Calculated properties

Task: estimate the PBEsol result for ZrTiH2 (Pm) (-0.75% biaxial strain in the (001) plane).
Answer: DOS within ~0.4 eV of EF 0.632 states/eV per atom

Q: What does PBE give for MnFe6Pt (Cmmm)?
A: The a-axis length is 5.825 Å, the unit cell dimension b is 11.60 Å, the unit cell dimension c is 2.894 Å, the density is 9.942 g/cm3, the mean nearest-neighbour distance is 2.477 Å and the smallest first-neighbour distance of manganese is 2.504 Å.

Task: estimate the PBEsol result for Al3PAsSb (P3m1).
Answer: density 3.550 g/cm3, mean nearest-neighbour distance 2.454 Å, a-axis length 4.077 Å, unit cell dimension c 10.03 Å and avg. NN distance at the Al site (4 neighbors) 2.503 Å

Task: estimate the PBE+D3(BJ) result for ordered SnS1.5Se0.5 (P3m1) (at 2 GPa) (remark: without LO-TO splitting).
Answer: maximum zone-center phonon frequency (no LO-TO splitting) 341 cm⁻¹

Q: What does PET-OMAD-S (machine-learned potential) give for ordered Cd0.75Hg0.25Te (P-43m)?
A: The shear modulus (VRH average) is 12.47 GPa, the E_Hill is 33.91 GPa, the stiffness matrix element C11 is 49.56 GPa, the stiffness matrix element C12 is 35.51 GPa, the stiffness matrix element C44 is 18.31 GPa and the ν_VRH is 0.359.

Experimentally, PtSb2 (Pa-3) has a highest zone-centre phonon of 202 cm⁻¹ (single crystal, 295 K, far-infrared reflectivity).
Task: estimate the PET-MAD-S 1.6 (machine-learned potential) result for geversite (platinum diantimonide) (remark: without LO-TO splitting).
Answer: maximum zone-center phonon frequency (no LO-TO splitting) 197 cm⁻¹

Q: What does SevenNet-l3i5+D3(BJ) (machine-learned potential) give for ordered Mg0.8Cd0.2O (Immm)?
A: The formation energy is -2.43 eV/atom.

Q: What does vdW-DF-C09 give for SnHgTiTe4 (R3m)?
A: The DOS within ~0.2 eV of EF is 0.520 states/eV per atom, the spin polarisation in the vicinity of the Fermi level is 57.49 % and the largest on-site spin moment is 0.428 μ_B.

Task: estimate the PET-MAD-S 1.6+D3(BJ) (machine-learned potential) result for ordered Ge1.5Si1.5N4 (P-6) (-3% uniaxial strain along [11-20], other dimensions held).
Answer: strain energy 11.55 meV per atom and σ (uniaxial, tension positive) -10.95 GPa

Q: What does PBEsol give for MgCd2Zn2Te5 (Imm2) (-2% biaxial strain in the (001) plane)?
A: The a-axis length is 4.358 Å, the unit cell dimension b is 4.364 Å, the unit cell dimension c is 32.53 Å, the density is 5.463 g/cm3, the mean nearest-neighbour distance is 2.691 Å and the smallest first-neighbour distance of magnesium is 2.758 Å.

Q: What does PBEsol give for Sn3SiO8 (Pmmm)?
A: The effective mass of electrons is 0.21 mₑ.

Experimentally, unstrained SnO2 (rutile, P42/mnm) has a band gap of 3.54 eV (298 K, direct).
Q: What does PBEsol give for tin dioxide (SnO2) (Pca2_1) (on the lattice of ZrO2)?
A: The calculated VBM–CBM gap is 1.34 eV.

Q: What does PBEsol give for In2GaN3 (Pm) (+2.4% uniaxial strain along [010])?
A: The mean atomic volume is 14.2 Å3/atom.

Q: What does PW91 give for a sheet of WTiMoS6?
A: The IP is 6.20 eV.

Q: What does PBE give for MoRuSe2Te2 (P2/m) (at 4 GPa)?
A: The mean atomic volume is 21.0 Å3/atom.

When TaNi3 (Pmmn) is measured, the volume is 12.34 Å³/atom (diffraction).
Task: estimate the EAM (force field) result for TaNi3 (Fm-3m).
Answer: mean atomic volume 12.1 Å3/atom

In experiments on CaTiO3 (orthorhombic perovskite, Pnma), the smallest direct gap is 3.5 eV (Gamma-Gamma, approximate).
Task: estimate the GW (G₀W₀@PBE) result for cubic perovskite calcium titanate.
Answer: calculated lowest direct bandgap 3.887 eV

Task: estimate the PBEsol result for KNbO3 (Pm-3m).
Answer: calculated VBM–CBM gap 1.53 eV

Measurements on unstrained Sb2S3 (antimonite, Pnma) find a band gap of 1.7 eV.
Q: What does HSE06 give for antimony sulfide (Sb2S3) (R-3m) (+1.5% biaxial strain in the (0001) plane, other dimensions held)?
A: The calculated VBM–CBM gap is 0.62 eV.

Q: What does PBE give for quartz (silica) (P3_121) (-1.5% biaxial strain in the (0001) plane)?
A: The lowest ω_opt(Γ) (< 0 if imaginary) is 122.3 cm⁻¹.

Q: What does r2SCAN+D3(BJ) give for H3TeCCl3 (P2_1/c) (-1% uniaxial strain along [010])?
A: The maximum first-shell Cl–neighbour separation r_max is 2.995 Å and the mean ε_trans is 0.344 %.

Q: What does LDA give for CoBi2GeO6 (R3) (-2.25% biaxial strain in the (0001) plane)?
A: The mean atomic volume is 11.3 Å3/atom.

Q: What does LDA give for Zn3CTe (Pmmm)?
A: The mean atomic volume is 16.7 Å3/atom.

Q: What does LAK give for Pt4GeSi (P-6)?
A: The DOS within ~0.4 eV of EF is 0.179 states/eV per atom.